Simulation summary

formula; symmetry; case; functional; result; experiment
GaCdCuCs2S4; Ima2; -; DFT-r2SCAN; magnetic moment 0.00 μB per atom; -
AuKH3 (112); P4/mbm; -; r²SCAN+rVV10; valence band maximum below the vacuum level 4.50 eV; -
Nb3CuO8; P-1; temperature: 300; DFT-r2SCAN; lattice thermal conductivity κL in the c direction at room temperature from the phonon BTE with the r2SCAN functional 2.66 W/(m K); -
NiCs3O3; P-1; -; r²SCAN+U; mean atomic volume 24.8 Å3/atom; -
In4MgP4Te; R3m; -; r²SCAN+rVV10; "crystal density 4.55 g/cc; energy above the convex hull of competing phases 39 meV per atom; cohesive energy (E_coh) 3.36 eV/atom"; -
GeBrF; Pna2_1; -; DFT-r2SCAN; mean atomic volume 24.9 Å3/atom; -
Bi2Pt3S2; I2_13; -; DFT-r2SCAN; "transport spin polarisation Pt (negative for minority spin) 0.00 %; lowest plasma frequency ωp along any direction 3.02 eV; highest Drude plasma frequency along any direction 3.02 eV; ρλ figure of merit 36.0 10⁻¹⁶ Ω m²; ρ × λ (best axis) 36.0 10⁻¹⁶ Ω m²; (ρλ)_max (worst axis) 36.0 10⁻¹⁶ Ω m²"; -
pyrochlore Hf2La2O7; Fd-3m; -; DFT-HSE06; mean atomic volume 14.2 Å3/atom; -
cubic spinel Ga2ZnO4; -; carriers: electrons; a thermal average over PBEsol's bands (fitted to HSE06's); m*_cond (electrons, HSE06 bands) 0.285 m0; -
Sn3As4; P-43m; temperature: 300; DFT-r2SCAN; lattice thermal conductivity κL in the c direction at room temperature from the phonon BTE with the r2SCAN functional 9.81 W/(m K); -
AlMnSi; P4/nmm; -; DFT-r2SCAN; "rigidity modulus 82 GPa; modulus of elasticity 204 GPa"; -
Ni3Co2Ti4ScLi3Ge5; C2; -; DFT-r2SCAN; "crystal density 6.32 g/cc; energy above the convex hull of competing phases 18 meV per atom; cohesive energy (E_coh) 4.52 eV/atom"; -
IrTb6Se5; C2/m; -; r²SCAN with the coupling to phonons; electronic heat capacity coefficient γel (r2SCAN functional) 24.39 mJ/(mol K²); -
TlGeTe2; P2_1/c; -; r²SCAN+rVV10; "mean sound velocity (Debye average) 1.28 km s⁻¹; maximum speed of sound in any direction 2.42 km s⁻¹; minimum acoustic velocity v_min over all propagation directions 0.69 km s⁻¹; acoustic impedance Z (polycrystal) 13.7 MRayl; κ_min (Cahill, 300 K) 0.23 W/(m K)"; -
InRhO3; R-3; -; DFT-r2SCAN; E_form -1.31 eV/atom; -
Mn3SbN; P-4m2; -; DFT-r2SCAN; bulk modulus 83 GPa; -
BiBa4Sb3O12; R-3; -; DFT-HSE06; calculated energy gap 2.02 eV; -
KCo2As2; I4/mmm; -; DFT-r2SCAN; electrical resistivity of a square nanowire 8 nm wide at room temperature (r2SCAN) 30.8 micro-ohm cm; -
CuS2C2N2; P-1; -; r²SCAN+rVV10; mean atomic volume 16.6 Å3/atom; volume = 17.25 Å³/atom (300 K, diffraction)
Ga2AuLi; Fm-3m; -; DFT-r2SCAN; "rms group velocity of electrons at the Fermi energy 11.76 10⁵ m/s; ħω_p,a 7.34 eV; plasma frequency along the b axis 7.34 eV; c-axis plasma frequency 7.34 eV"; -
MgAl2SiAs4; P-42m; temperature: 300; Boltzmann equation in PET-MAD, on a structure that the potential relaxed and DFT didn't; "relative coherence contribution to the lattice thermal conductivity at room temperature (BTE, machine-learned potential) 0.38 %; four-phonon scattering fraction for heat-carrying phonons at room temperature (BTE, MLIP) 16.7 %; phonon mean free path at 50% cumulative lattice thermal conductivity at room temperature (BTE, machine-learning potential) 191.7 nm; lattice thermal conductivity along the a axis at room temperature from the Boltzmann transport equation with a machine learning interatomic potential 38.03 W/(m K); lattice thermal conductivity κb at room temperature from BTE calculations with an ML potential 38.03 W/(m K); c-axis lattice thermal conductivity at room temperature from the Boltzmann transport equation with a machine-learned potential 41.14 W/(m K)"; -
Pt5Si3 (001); C2/m; -; DFT-r2SCAN; workfunction 4.90 eV; -
Ca3Sc2Ta2Mo3O20; C2/c; -; DFT-HSE06; magnetic moment 0.00 μB per atom; -
gamma′-GaSe; R-3m; -; HSE06+D3; calculated energy gap 1.67 eV; GaSe (ε): band gap = 2.0 eV (298 K, direct)
Os3Ru5Mg8B32; Pmm2; -; r²SCAN+rVV10; magnetic moment 0.00 μB per atom; -
TaScO4; I-4m2; temperature: 300; DFT-r2SCAN; "highest principal lattice thermal conductivity (LTC) at room temperature from an r2SCAN phonon BTE calculation 16.26 W/(m K); average LTC at room temperature excluding isotope scattering, from r2SCAN Boltzmann transport calculations 12.39 W/(m K); r2SCAN BTE 4ph share of heat-carrying phonon scattering at room temperature 8.7 %; phonon MFP at 50% of cumulative κL at room temperature from the Boltzmann transport equation with r2SCAN 32.0 nm; lattice contribution to the thermal conductivity along a at room temperature (Boltzmann transport, r2SCAN functional) 16.26 W/(m K); lattice thermal conductivity along the b axis at room temperature (BTE, r2SCAN) 16.26 W/(m K)"; -
MgCaB4; P6/mmm; spin-orbit: if heavy; isotropic Eliashberg theory in r²SCAN; superconducting transition temperature from isotropic Eliashberg theory 20.7 K; -
Mo3V2O14; Pna2_1; -; r²SCAN+U; bulk modulus 46 GPa; -
moncheite (PtTe2); -; spin-orbit: if heavy; the Boltzmann equation for a metal (on r²SCAN's electron-phonon coupling, with PBEsol's spin-orbit correction); "r2SCAN electron-phonon resistivity at room temperature, SOC-corrected where applicable 38.22 micro-ohm cm; minimum over directions of the phonon-limited resistivity ρ at room temperature (r2SCAN, with SOC correction if any) 38.10 micro-ohm cm; ratio of worst-direction to best-direction resistivity in r2SCAN, after any SOC correction 1.00; electron λ_mfp (300 K, r2SCAN, any SOC correction applied) 7.5 nm; Drude momentum relaxation time of electrons at room temperature in r2SCAN, with any spin-orbit coupling correction included 11.2 fs; 300 K resistivity of 8-nm-wide square nanowires from r2SCAN, corrected for spin-orbit interaction where applicable 67.3 micro-ohm cm"; -
Sr5Ge2N6 (20-1); C2/c; -; DFT-r2SCAN; surface energy γ 0.96 J m-2; -
ZnRu3Si4; P-4n2; -; DFT-HSE06; "calculated smallest direct gap 0.90 eV; crystal density 7.47 g/cc; energy above the convex hull of competing phases 70 meV per atom"; -
SrLa2O4; Pnma; -; r²SCAN, of the electrons alone, at long wavelengths; "birefringence Δn 0.039; n 2.043"; -